Computed values

Mn2Co21B6 in Fm-3m, Ga atom occupying a B lattice site, on 1 of 6 sublattice sites | r²SCAN+rVV10 | electronic density of states near the Fermi level (within about 0.4 eV): 0.898 states/eV per atom | spin polarization near the Fermi level: -56.22 % | net spin magnetization integrated over the cell: 38.39 μB | largest on-site spin moment: 3.609 μB
TaH2 in Fm-3m | DFT (LDA) | formation energy from the elements: -0.3 eV/atom
HZn2BO4 in P21 | DFT-PBEsol | formation energy from the elements: -1.7 eV/atom [measured: formation enthalpy = -3030 kJ/mol for Zn4B2H2O8 (powder, solution calorimetry in hydrochloric acid)]
(1 0 0) K2CN2 surface in C2/m, film thickness 5.4 Å | DFT-HSE06 | theoretical Eg: 2.7 eV
BaSi6 in Cmcm, In atom occupying a Si lattice site (site 2 of 3), on 1 of 36 sublattice sites | DFT-PBEsol | electronic density of states near the Fermi level (within about 0.4 eV): 0.309 states/eV per atom
RhAl2Cu2 in P4/m | DFT (LDA) | formation energy from the elements: -0.4 eV/atom
In4GaAl3P8 in Pm, B atom occupying an Al lattice site (site 3 of 3), on 1 of 6 sublattice sites | HISS | theoretical widest DOS gap near the Fermi level EF: 1.720 eV | theoretical energy of the lowest unoccupied state relative to the highest occupied state: 1.720 eV
Mo4Se7S in R3m, two-dimensional crystal, 2 monolayers | HSE06+D3 | theoretical smallest valence-to-conduction band gap at the same k-point: 1.958 eV
In3Al3As5Sb in P3m1 | DFT-r2SCAN | cell parameter a: 4.225 angstrom | lattice constant c: 20.72 angstrom
alpha-PbO2-type TiO2, Te atom occupying a Ti lattice site, on 1 of 8 sublattice sites | DFT-HSE06 | theoretical widest DOS gap near the Fermi level EF: 2.346 eV | theoretical energy of the lowest unoccupied state relative to the highest occupied state: 2.346 eV [measured: TiO2 (Pbcn): band gap = 3.18 eV (powder, nanostructure, valence-loss EELS and UV-VIS diffuse reflectance)]
YMo2Si2C in P4/mmm, Ge atom occupying a Si lattice site, on 1 of 16 sublattice sites | DFT-r2SCAN | electronic density of states near the Fermi level (within about 0.4 eV): 0.492 states/eV per atom
NbTeS in P2/m | vdW-DF3-opt2 | electronic density of states near the Fermi level (within about 0.4 eV): 0.554 states/eV per atom
(11-20) LaYBi2 surface in R-3m, film thickness 6.8 Å | DFT (LDA) | vacuum work function: 3.9 eV
(1 1 0) Cs2LuAgF6 surface in Fm-3m, film thickness 12.9 Å | SevenNet-0 (machine-learned potential) | surface energy: 0.3 J m-2
AlGeP in P3m1, (11-20) surface, 7.8 Å film | DFT (LDA) | E_vac − E_CBM: 4.6 eV
Ga4AlP2As3 in Imm2, Bi atom occupying an As lattice site (site 2 of 3), on 1 of 15 sublattice sites | DFT-r2SCAN | cell parameter a: 3.965 angstrom | lattice parameter b: 3.965 angstrom | lattice constant c: 28.06 angstrom | average nearest-neighbor distance at the 4-coordinate dopant site: 2.637 angstrom | change in average atomic volume: 1.388 %
Hf2MoPd in P4/mmm | DFT-r2SCAN | mean atomic volume: 18 Å³/atom
PdNi3 in C2/m | DFT-r2SCAN | net spin moment: 0.7 Bohr magnetons per atom [measured: Ni0.75Pd0.25 (alloy, Fm-3m): saturation moment per atom = 0.59 μB]
MgPb3S4 in R-3m, neutral Pb vacancy (site 2 of 2), 32-atom cell, from the pure elements | WC (remark: doubtful: it includes the strain energy of another functional's geometry) | E_form: 2.4 eV
PdCl2, neutral vacant Pd site in a sheet, in the palladium-rich limit, using a cell of 36 atoms | DFT-r2SCAN | E_form: 2.3 eV
FeRh2Sn in I4/mmm, neutral Fe-on-Sn antisite, 32-atom cell, from the pure elements | DFT-PBEsol | E_form: 1.3 eV
MgAg3Ga3 in R-3m | DFT-PBEsol | electronic density of states near the Fermi level (within about 0.4 eV): 0.314 states/eV per atom
Ti4P3 in I-43d, As substituting for P, 1 in 12 | DFT (LDA) | electronic density of states near the Fermi level (within about 0.4 eV): 0.720 states/eV per atom
NaCu3ZrSe2S2 in Cmm2 | WC | effective mass of electrons: 0.28 m_e